Calculated properties

| formula | symmetry | system | method | remark | result | experiment |
|---|---|---|---|---|---|---|
| rock-salt CaO | Fm-3m | Sn substituting for Ca, 1 in 16 | GW (G₀W₀@PBEsol) | - | calculated maximum bandgap in the neighbourhood of the Fermi energy 3.740 eV; calculated E_LUMO − E_HOMO 3.740 eV | undoped CaO (Fm-3m): band gap 7.03 eV |
| wurtzite-stannite Cu₂CdSiS₄ | - | Fe at the Si position, site fraction 1/4 | DFT (r2SCAN) | - | calculated maximum bandgap in the neighbourhood of the Fermi energy 0.601 eV; calculated E_LUMO − E_HOMO 0.000 eV | undoped Cu2CdSiS4 (wurtz-stannite, Pmn21): band gap 2.45 eV (300 K, indirect) |
| GaAl3N4 | P21 | - | hybrid DFT (HSE06) | - | calculated maximum bandgap in the neighbourhood of the Fermi energy 4.989 eV; calculated E_LUMO − E_HOMO 4.989 eV | GaAl3N4 (alloy, P63mc): band gap 5.2 eV (film, doped, 295 K, photoluminescence) |
| monoclinic Ac₂CoSnO₆ (actinium cobalt tin oxide) | C2/m | neutral vacancy on the O sublattice (5-fold site), 30-atom simulation cell | CAM-B3LYP | not the ground state | calculated maximum bandgap in the neighbourhood of the Fermi energy 5.545 eV; calculated E_LUMO − E_HOMO 5.545 eV; total spin moment per cell 9 μ_B; largest single-site spin moment (m_max) 2.662 μ_B | - |
| monoclinic lithium niobate | Pm | P at the O position (2-fold site), site fraction 1/18 | hybrid DFT (HSE06) | - | calculated maximum bandgap in the neighbourhood of the Fermi energy 1.420 eV; calculated E_LUMO − E_HOMO 1.420 eV; total spin moment per cell 1 μ_B; largest single-site spin moment (m_max) 0.337 μ_B | undoped LiNbO3 (R3c): optical gap 3.79 eV |
| Bi4Si3O12 | I-43d | Co substituting for Si, 1 in 6 | GW (G₀W₀@r2SCAN) | doubtful | calculated maximum bandgap in the neighbourhood of the Fermi energy 2.849 eV | undoped Bi4Si3O12 (I-43d): optical gap 4.35 eV (single crystal, transmission cut-off wavelength) |
| trigonal MgCd₂HgTe₄ (magnesium cadmium mercury telluride) | P3m1 | neutral vacancy on the Mg sublattice, 32-atom simulation cell | r2SCAN+D3(BJ) | - | calculated maximum bandgap in the neighbourhood of the Fermi energy 0.796 eV; calculated E_LUMO − E_HOMO 0.000 eV | - |
| orthorhombic Mg₃Zn₄O₇ (magnesium zinc oxide) | Imm2 | neutral vacancy on the Zn sublattice (site 1 of 2), 28-atom simulation cell | MS1 | - | calculated maximum bandgap in the neighbourhood of the Fermi energy 1.368 eV; calculated E_LUMO − E_HOMO 0.000 eV | - |